Crystal  Space group  Case  Functional  Remark  Result  lab value
BrDyI  No. 11  -  rVV10  -  E_f -1.97 eV atom⁻¹  -
Ge₂HfNi₂Zr  No. 31  -  r2SCAN  doubtful: the average over energy may be far from the value at the Fermi level itself, and can even change the other way  density of electronic states g(E) within roughly 0.4 eV on either side of the Fermi level 0.389 states/eV per atom  -
Cl₂Ge₂O₂Zn  No. 12  -  LDA  -  me* 0.66 m_0  -
Se₃Zr  No. 63  -  r2SCAN+D3(BJ)  -  cell volume per atom 24.3 Å3/atom  Se3Zr (P21/m): volume 23.89 Å³/atom (diffraction)
Nb₆O₁₆Pb  No. 38  -  MACE-MPA-0 (machine-learned potential)  -  E_f -2.61 eV atom⁻¹  -
CoRh₄Ti₅  No. 123  -  PET-OMat-S (machine-learned potential)  -  cell volume per atom 14.6 Å3/atom  -
ordered MnSe₀.₂Te₀.₈  No. 119  -  PBEsol  not the ground state  net magnetic moment μ 2.41 μB/atom  -
Cr₂Ta₃  No. 139  biaxial ε∥ = +3.6%, (001) plane  r2SCAN  -  calculated energy band gap 0.00 eV  -
B₄HfTi₂  No. 71  -  BLYP  -  density of electronic states g(E) within roughly 0.2 eV on either side of the Fermi level 0.336 states/eV per atom  -
MnAl2  P4/mmm  on the lattice of MnGa2  r2SCAN  -  ⟨dNN⟩ 2.526 Å; mean distance d_avg of the 6 nearest atoms from the Al site 2.558 Å  -
NiS₂  No. 164  -  vdW-DF-cx  -  density of electronic states g(E) within roughly 0.2 eV on either side of the Fermi level 0.470 states/eV per atom; mean carrier speed at the Fermi energy 4.537 10⁵ m/s; arithmetic mean of the Voigt and Reuss shear moduli 41.99 GPa; Young's modulus E in the Hill approximation 106.3 GPa; stiffness matrix element C11 207.7 GPa; stiffness matrix element C12 67.45 GPa  -
BiLaSbY  No. 160  ε_[112̄0] = -2%, uniaxial  HSE06  -  cell volume per atom 32.7 Å3/atom  -
SSeSn  No. 10  -  r2SCAN  -  density of electronic states g(E) within roughly 0.2 eV on either side of the Fermi level 0.095 states/eV per atom  -
GdLa₆Se₈  No. 225  biaxial ε∥ = -1.2%, (001) plane  r2SCAN  -  density of electronic states g(E) within roughly 0.4 eV on either side of the Fermi level 0.554 states/eV per atom; maximum local spin moment 7.095 μ_B; strain energy 4.409 meV per atom; direction-averaged in-plane stress σip (positive for tension) -2.066 GPa  -
AlFe₄Si₃  No. 123  biaxial ε∥ = -2.4%, (100) plane  MS-PBEl  -  R(589 nm) 40.68 %; index of refraction at 589 nm 3.883; extinction coefficient κ (λ = 589 nm) 1.531; index of refraction at 193 nm 3.203; extinction coefficient κ (λ = 193 nm) 1.821  -
Nb₇Ti₂  No. 12  pressurized to 2 GPa  MACE-MPA-0 (machine-learned potential)  -  compression modulus 149 GPa  -
C2H6Zn  P21/c  at 6 GPa  HSE06+D3  -  distance from Zn to its farthest first-shell neighbor 1.925 Å; dilatation ΔV/V -27.18 %  -
Al₅Lu₆Zn  No. 65  -  r2SCAN  -  density of electronic states g(E) within roughly 0.4 eV on either side of the Fermi level 0.417 states/eV per atom  -
Sc6ZrTiO2  Cm  on the lattice of Sc6HfZrO2  r2SCAN  -  θD from elastic constants 431.1 K  -
AsBi₂PSc₄  No. 74  C2/m ordered phase, 62% dissimilar pairs  MS0  doubtful: it includes the strain energy of another functional's geometry  E_f -1.09 eV atom⁻¹  -
NbGe7C8  P3m1  -  LDA  -  cell volume per atom 12.0 Å3/atom  -
Ge₂Mg₂SeTe₃  No. 156  -  rev-vdW-DF2  -  cell volume per atom 32.1 Å3/atom  -
CaCu₂GeTe₄  No. 82  -  HSE06  doubtful  me* 0.13 m_0  -
C₁₅H₃₀InN₃O₃S₃  No. 2  pressurized to 1.5 GPa  LDA  -  calculated minimum vertical band gap 3.424 eV  -